According to SevenNet-l3i5 (machine-learned potential), Ti3Ga5 (space group Pmmm, orthorhombic) has a volume per atom of 15.9 Å³/atom.

At the r2SCAN level, ordered Sc0.4In0.2Al0.4N (space group P-1, triclinic) shows a reciprocal of the direction-averaged inverse hole effective mass of 0.530 m₀.

At the PET-OMat-S (machine-learned potential) level, HfNbF6 (space group Fm-3m, cubic) shows a volume per atom of 19.1 Å³/atom.

According to PBEsol, Bi2O3 (space group P-421c) (+1% biaxial strain in the (001) plane, other dimensions held) (remark: doubtful) has a reciprocal of the direction-averaged inverse hole effective mass of 2.158 m₀.

According to HSE06, HfRuGe (space group P-6m2, hexagonal) (in the NbRuGe lattice) has a Debye temperature Θ_D from the average sound velocity of 332.6 K.

According to PBEsol, D03 Fe3Ge (-1% (110) biaxial strain) has a total magnetic moment per atom of 1.27 μB/atom. Measurements on unstrained Fe3Ge (Fm-3m) find a saturation moment per atom of 1.323 μB (saturation magnetisation).

At the MACE-MPA-0 (machine-learned potential) level, ordered Si0.1Ge0.9 (space group I-4m2, tetragonal) shows a softest optical mode frequency at q = 0 (negative if unstable) of 66.36 cm⁻¹.

According to HSE06+D3, C6H10F6N2Si (space group P2/c, monoclinic) (remark: doubtful) has a reciprocal of the direction-averaged inverse hole effective mass of 5.721 m₀.

According to rVV10, NbPt3S3Se5 (space group P3m1, trigonal) has a softest optical mode frequency at q = 0 (negative if unstable) of 20.25 cm⁻¹.

According to TM, LaTiSbO6 (space group P312) has a ΔH_f of -2.75 eV atom⁻¹.

According to PBEsol, W6Mo3Cr3C7N5 (space group P1, triclinic) (+1% (001) biaxial strain) has a volume per atom of 9.8 Å³/atom.

According to r2SCAN+D4, RbMg4Sb3 (space group P4/mmm) has a reciprocal of the direction-averaged inverse hole effective mass of 0.555 m₀.